According to PBEsol, HgCdS₂ (R3m) has a mass density of 6.223 g/cc, an average nearest-neighbor distance of 2.534 angstrom, a unit-cell edge length a of 4.148 angstrom, a length of lattice vector c of 20.26 angstrom and a ⟨d⟩ from the Cd site to its 4 NNs of 2.530 angstrom.
At the AM05 level, Ru2CuAl (I-4m2) (on the lattice of Ag2CuAl) shows a theoretical band-gap energy of 0.00 eV.
According to RPBE, silver subfluoride (Ag₂F) (P3̄m1) has a ρ0λ along c of 106.8 10⁻¹⁶ Ω m².
According to PBEsol, Pt₃In (Pm3̄m) (constrained to the Ag₃In lattice) has a ρ(300 K) of 39.9 μΩ-cm.
In experiments on MgS (Fm-3m), the volume is 17.61 Å³/atom (diffraction). According to RPBE, rocksalt magnesium sulfide has a cell volume per atom of 18.3 A^3/atom.
In experiments on Al (Fm-3m), the volume is 16.60 Å³/atom (diffraction). According to PBEsol, Al (aluminum) (Fmmm) has a cell volume per atom of 18.2 A^3/atom.
When unstrained Ag (Fm-3m) is measured, the plasma energy is 9.2 eV (optical constants). According to PBE, Ag (silver) (+4.5% shear deformation between [001] and [110]) has a near-Fermi-level density of states (DOS, window half-width ≈ 0.2 eV) of 0.273 states/eV per atom, a mean Fermi velocity ⟨vF⟩ of 13.92 10⁵ m/s, a polarization-averaged intraband plasma energy of 8.963 eV, a ρ × λ (directional average) of 8.744 10⁻¹⁶ Ω m² and a shear stress τ of 1.234 GPa.
According to PBE, Ta₂VB₆ (R3̄m) has a cell volume per atom of 8.8 A^3/atom.
In the lab, SiO2 (P42/mnm) at ambient pressure shows an optical gap of 8.75 eV (single crystal, 290 K, optical absorption threshold). According to LDA, stishovite (SiO2) (P42/mnm) (at 16 GPa) has a theoretical Eg^dir of 6.469 eV.
In the lab, Al0.75Ga0.25N (alloy, wurtzite, P63mc) shows a band gap of 5.25 eV (film, 300 K, deep-UV photoluminescence). At the HSE06@PBE level, GaAl₃N₄ (P4̄m2) shows a theoretical band-gap energy of 4.55 eV.
In the lab, CdTe (F-43m) at ambient pressure shows a thermal conductivity of 0.06 W/(cm K), or 6 W/(m K) (300 K). At the PBEsol level, CdTe (cadmium telluride) (P = 1 GPa) shows a mean phonon thermal conductivity κph at a temperature of 300 K of 5.680 W m-1 K-1 and an isotropic average of the lattice thermal conductivity tensor at 300 K in the absence of isotopic disorder of 5.819 W m-1 K-1.
Experimentally, BAsO4 (I-4) has a bulk modulus of 49 GPa (powder, high-pressure X-ray diffraction). According to PBEsol, cristobalite-type boron arsenate has an incompressibility of 52 GPa.
At the PBEsol level, RuGa (R3̄m) shows a unit-cell edge length a of 4.230 angstrom, a length of lattice vector c of 5.177 angstrom, a mass density of 10.61 g/cc, an average nearest-neighbor distance of 2.589 angstrom and a mean Ru–neighbor distance (8 nearest neighbors) of 2.590 angstrom.
At the r2SCAN+rVV10 level, TaRuRhAl (P4mm) (remark: doubtful: it includes the strain energy of another functional's geometry) shows a formation energy per atom of -0.72 eV/atom.
As measured, Ga0.5In0.5P (alloy, F-43m) has a band gap of 1.92 eV (298 K, totally disordered alloy, near 1:1 Ga:In). At the PBEsol level, CuAu-ordered InGaP₂ shows a theoretical Eg^dir of 0.894 eV.
According to PBEsol, Al₂PSb (P3m1) (-4.5% isotropic strain within the (0001) plane) (remark: doubtful: the gap is so narrow that the bands may be crossed or inverted) has a theoretical Eg^dir of 0.408 eV.